indium disilicate (In2Si2O7) (space group C2/m) by DFT (PBEsol) → V/N 12.1 Å³/atom; vs measured: volume = 11.89 Å³/atom (300 K, diffraction)
orthorhombic germanium monosulfide (space group Pnma), two-dimensional structure, 2 monolayers by DFT-LDA → ionisation energy 5.30 eV; vs measured: GeS (orthorhombic (GeS-type, Pnma)): ionisation energy = 5.7 eV (photoemission)
InPbTe2 (space group P4/mmm) by PET-OMat-S (machine-learned potential) → V/N 33.5 Å³/atom
Ga2Al2SiO8 (space group C2/m), neutral Li interstitial, 39-atom cell by DFT (PBEsol) → calculated width of the largest electronic gap close to E_F 3.543 eV, calculated ε(lowest unoccupied) − ε(highest occupied) 0.000 eV